First-principles data

- K4ZnAs2 in R-3m, +1% biaxial strain in the (0001) plane: PET-MAD-S 1.6 (machine-learned potential) E(ε) − E(0) 0.928 meV/atom, mean in-plane stress σ_∥ (positive = tensile) 0.400 GPa
- Ti2CuGa in P4/mmm, on the lattice of Ti2CuAl: PBEsol resistivity ρ at 300 K 29.3 micro-ohm cm
- Si (silicon), at 2 GPa: GW (G0W0@PBE) calculated direct band gap 3.202 eV; vs lab value: Si (diamond, Fd-3m) at ambient pressure: smallest direct gap 3.4 eV (approximate)
- InAl2P2Sb in I-4m2: mBJ electron effective mass m* 0.31 m_e
- Sr2CaNBi in P4/mmm: PET-OMAD-S (machine-learned potential) bulk elastic modulus 47 GPa
- Rb2PtS2 in Immm: PET-OMat-S+D3(BJ) (machine-learned potential) orientation-averaged phonon thermal conductivity at 300 K 3.351 W/mK, κ_l,avg (300 K, no isotope scattering) 3.374 W/mK
- hcp yttrium in P63/mmc: PBE near-Fermi-level density of states (DOS, window half-width ≈ 0.2 eV) 1.944 states/eV per atom, mean Fermi speed 2.595 10⁵ m/s, ħω_p (directional average) 3.952 eV, Drude ħω_p (ab-plane component) 3.315 eV, bare c-axis plasma frequency ω_p,c 4.989 eV, orientationally averaged ρλ figure of merit 10.43 10⁻¹⁶ Ω m²
- NbZrRuC in P-6m2: r2SCAN V/N 14.6 Å³ per atom
- CaCdC2O6 in R-3, on the lattice of CaMgC2O6: r2SCAN calculated E_g 4.79 eV
- rutile stannic oxide, +1.5% biaxial strain in the (001) plane: revPBE+D3(BJ) (remark: doubtful: the gap is so narrow that the bands may be inverted) electron effective mass m* 0.13 m_e; vs lab value: unstrained SnO2 (rutile, P42/mnm): electron mass 0.24 m_e
- InTe in Fm-3m, -3% biaxial strain in the (111) plane, other dimensions held: PW91 near-Fermi-level density of states (DOS, window half-width ≈ 0.2 eV) 0.418 states/eV per atom, mean Fermi speed 10.86 10⁵ m/s
- Ni3AgIn2 in P-6m2: MACE-MPA-0 (machine-learned potential) softest optical mode frequency at q = 0 (negative if unstable) 52.30 cm⁻¹
- Sc2InN3 in Immm: LDA calculated E_g 1.04 eV
- In4As3Sb in P3m1: PET-OMAD-S (machine-learned potential) V/N 29.8 Å³ per atom
- CdAs2 (cadmium diarsenide) in I4122: HSE06@PBE calculated E_g 0.91 eV; vs lab value: band gap 1.0 eV (298 K)
- Cd2ZnS2Se in I-4m2: PBEsol calculated direct band gap 0.942 eV
- MgZn2O3 in I-4m2: PBE+D3(BJ) hole effective mass m_h* harmonically averaged over directions 0.709 m_e
- L21 ZrAu2In: PBEsol theoretical density 13.15 g/cm3, average distance from each atom to its closest neighbor 2.909 angstrom, unit-cell parameter a 6.717 angstrom, mean bond length between the Au site and its 8 nearest neighbours 2.909 angstrom; vs lab value: a = 6.73 Å (diffraction)
- ScAlN2 in P4/mmm, -1% uniaxial strain along [110]: PBEsol VRH Poisson's ratio 0.190, longitudinal sound speed in the polycrystalline material 10.60 km/s, transverse elastic wave velocity in the polycrystal 6.559 km/s, Debye temperature Θ_D from the average sound velocity 1004 K
- ZnTe (zinc telluride), at 0.5 GPa: LAK hole effective mass m_h* harmonically averaged over directions 0.236 m_e; vs lab value: ZnTe (F-43m) at ambient pressure: hole mass 0.6 m_e (300 K)
- MoNiAl2 in Fm-3m: PET-OMAD-S (machine-learned potential) V/N 13.3 Å³ per atom
- cubic lead(II) fluoride: PBE softest optical mode frequency at q = 0 (negative if unstable) 94.41 cm⁻¹
- WMo2 in I4/mmm: PBE near-Fermi-level density of states (DOS, window half-width ≈ 0.2 eV) 0.572 states/eV per atom, mean Fermi speed 6.985 10⁵ m/s, VRH shear modulus G 129.3 GPa, isotropic Young's modulus in the Voigt–Reuss–Hill (VRH) scheme 335.2 GPa, c11 477.2 GPa, c12 173.0 GPa
- WIr2Ti in P4/mmm: PET-MAD-S 1.6 (machine-learned potential) V/N 15.0 Å³ per atom
- CrB-type calcium monosilicide: PET-OMAD-S (machine-learned potential) VRH shear modulus G 41.00 GPa, isotropic Young's modulus in the Voigt–Reuss–Hill (VRH) scheme 98.13 GPa, VRH Poisson's ratio 0.197, longitudinal sound speed in the polycrystalline material 6.644 km/s, transverse elastic wave velocity in the polycrystal 4.083 km/s, Debye temperature Θ_D from the average sound velocity 471.7 K
- LaCuS2 in R-3m: r2SCAN calculated E_g 2.47 eV
- AlB2P2As in I-4m2, +1.5% uniaxial strain along [001]: PBEsol calculated direct band gap 0.630 eV
- hafnon (hafnium orthosilicate): r2SCAN formation energy -3.53 eV atom⁻¹; vs lab value: formation enthalpy -2050.6 kJ/mol, or -3.5422 eV/atom (hafnon (zircon structure), 298 K, drop solution calorimetry)
- SnSi3 in P-4m2: PBEsol (remark: doubtful: the gap is so narrow that the bands may be crossed or inverted) calculated E_g 0.09 eV
- gamma-titanium aluminide in P4/mmm, at 5 GPa: PBEsol unit-cell parameter a 2.759 angstrom, lattice parameter c 3.989 angstrom, theoretical density 4.094 g/cm3, average distance from each atom to its closest neighbor 2.759 angstrom, minimum distance from Al to its nearest neighbors 2.759 angstrom, longest Al bond length in the first coordination shell 2.790 angstrom; vs lab value: TiAl (tetragonal P4/mmm): a = 2.831, c = 4.067 Å (phase in multiphase Ta-doped Ti-Al alloy, XRD Rietveld refinement); TiAl (γ, tetragonal, P4/mmm) at ambient pressure: density 3.84 g/cm³
- InAl3Sb4 in P-43m: HSE06@PBE calculated E_g 1.45 eV
- Al3N2P in Imm2: PET-OMAD-S (machine-learned potential) (remark: without LO-TO splitting) ω_max(Γ) 651 cm⁻¹